Computed values

Formula & Space group & Case & Theory & Remark & Result & measured \\
\hline
RbNa2Ag3P2 & R-3m & - & PBEsol+D3 & - & hole mass (harmonic mean over directions) 0.213 m_e & - \\
intermetallic Ru$_5$RhAl$_6$ & Cmmm & - & PET-OMat-S (machine-learned potential) & without LO-TO splitting & top optical phonon 332 cm-1 & - \\
intermetallic Cu$_3$IrIn$_8$ & Pm-3m & - & PET-OMat-S (machine-learned potential) & - & volume 21.8 Å³/atom & - \\
ordered LiAl$_{0.5}$Ga$_{0.5}$Te$_2$ & Pc & - & PBEsol & - & energy of formation -0.62 eV/atom & - \\
intermetallic UGa$_2$ & P6/mmm & - & LDA & doubtful: the cell's symmetry or starting geometry may have kept it from a lower structure; without LO-TO splitting & top optical phonon 184 cm-1 & - \\
intermetallic Mo$_4$Ir$_2$PtAg & Pmm2 & (001) in-plane biaxial strain of +2.25% & r2SCAN-L & - & computed band gap 0.00 eV & - \\
Ba3Sn2O7 & Cmmm & -2.4% biaxial strain in the (100) plane & mBJ & - & computed band gap 3.37 eV & - \\
C$_6$H$_5$IN$_2$ & P-1 & - & rVV10 & doubtful & mean electron mass 3.28 m_e & - \\
ordered InP$_{0.2}$Sb$_{0.8}$ & Cmmm & P = 2 GPa & r2SCAN & - & longest distance from Sb to its first shell of neighbours 3.641 Å; change in volume -4.739 % & - \\
cubic perovskite BaRuO$_3$ & - & P = 12 GPa & BLYP & - & net moment 0.24 μB/atom & BaRuO3 (3C cubic perovskite, Pm-3m) at ambient pressure: saturation moment per atom 0.16 μB \\
ordered Al$_{0.5}$Ga$_{0.5}$N & P3m1 & - & PBEsol & - & transverse speed of sound in a polycrystal 4.880 km/s; elastic Debye temperature 727.8 K & - \\
scandium gallium nitride Sc$_5$GaN$_6$ & C2/m & - & PBEsol & - & volume 10.9 Å³/atom & - \\
strontium bismuth oxide SrBi$_2$O$_4$ & C2/m & under biaxial strain of -3% in the (100) plane, other dimensions fixed & rev-vdW-DF2 & doubtful & hole mass (harmonic mean over directions) 1.495 m_e & - \\
SrSbO$_3$ & C2/m & - & PBEsol & - & transverse speed of sound in a polycrystal 2.837 km/s; elastic Debye temperature 391.2 K & - \\
PtNi & P213 & - & r2SCAN & doubtful: the cell is unstable against strain in DFT & bulk modulus 201 GPa & - \\
ScZn$_2$SbO$_6$ & R3 & - & PBEsol & - & elastic constant C13 122.8 GPa; elastic constant C33 253.0 GPa; elastic constant C44 75.03 GPa; Poisson's ratio (Hill average) 0.315; longitudinal speed of sound in a polycrystal 6.989 km/s; transverse speed of sound in a polycrystal 3.636 km/s & - \\
FePt3 & I4/mmm & +1.5% biaxial strain in the (001) plane & PBEsol & - & density of states within about 0.2 eV of the Fermi level 1.089 states/eV per atom; mean Fermi velocity 2.714 10⁵ m/s; spin polarisation near the Fermi level -3.50 %; largest spin moment on one atom 3.095 μB; orbital moment of the most magnetic element 0.088 μB; energy relative to the unstrained cell 5.532 meV/atom & unstrained FePt3 (Pm-3m): ordered moment 3.3 μB (for Fe) \\
cesium erbium vanadium oxide Cs$_3$ErV$_2$O$_8$ & P-3m1 & - & PBEsol & - & density 5.085 g/cm³; mean distance to the nearest neighbour 2.031 Å; lattice constant a 6.051 Å; lattice constant c 8.196 Å; mean distance from the Cs site to its first shell of neighbours 3.251 Å & - \\
ordered Mg$_{0.5}$Cd$_{0.25}$Zn$_{0.25}$Te & Cm & -1.5% [001] uniaxial strain & HLE17 & - & hole mass (harmonic mean over directions) 0.522 m_e & - \\
SrNiRuGe2 & I-4m2 & - & vdW-DF-cx & - & density of states within about 0.2 eV of the Fermi level 0.378 states/eV per atom & - \\
barium ruthenium iron oxide Ba$_2$RuFeO$_6$ & P4/mmm & P4/mmm configuration, 33% heteroatomic pairs & HSE06 & - & largest spin moment on one atom 4.096 μB & - \\
intermetallic MgMnPd$_2$ & R-3m & - & HSE06 & - & volume 15.7 Å³/atom & - \\
Au5In & P2/m & - & WC & - & volume 17.7 Å³/atom & - \\
nickel chromium tin oxide NiCr$_2$SnO$_6$ & R3 & - & rigid-ion Morse (force field) & - & volume 10.5 Å³/atom & - \\
Sc$_6$O$_3$N$_2$ & C2/m & - & HSE06 & - & volume 12.2 Å³/atom & - \\
Ti$_3$GeSi$_5$ & I4mm & - & r2SCAN & - & density 4.554 g/cm³; mean distance to the nearest neighbour 2.638 Å; lattice constant a 3.217 Å; lattice constant c 25.14 Å; mean distance from the Ti site to its 10 nearest neighbours 2.703 Å & - \\
intermetallic TaAu$_2$Pd & Pmmn & - & PBEsol & - & density of states within about 0.2 eV of the Fermi level 0.529 states/eV per atom & - \\
lead copper titanium sulfide PbCu$_2$TiS$_4$ & I222 & P = 3 GPa & LDA & doubtful: the gap is so narrow that the bands may be crossed or inverted & computed smallest direct gap 0.191 eV & - \\
yttrium scandium selenide YScSe & P4/nmm & - & PBEsol & - & energy of formation -1.14 eV/atom & - \\
copper cobalt gallium selenide Cu$_2$CoGaSe$_4$ & I-42m & - & PBEsol+DMFT & - & largest lasting moment of a d shell in the paramagnet 1.724 μB; largest instantaneous moment of a d shell 2.021 μB & - \\
In7P4As3 & R3m & R3m order with 29% unlike pairs & revPBE0 & - & computed smallest direct gap 1.522 eV & - \\
intermetallic CsNaTlBi & R3m & - & MACE-MPA-0 (machine-learned potential) & - & energy of formation -0.28 eV/atom & - \\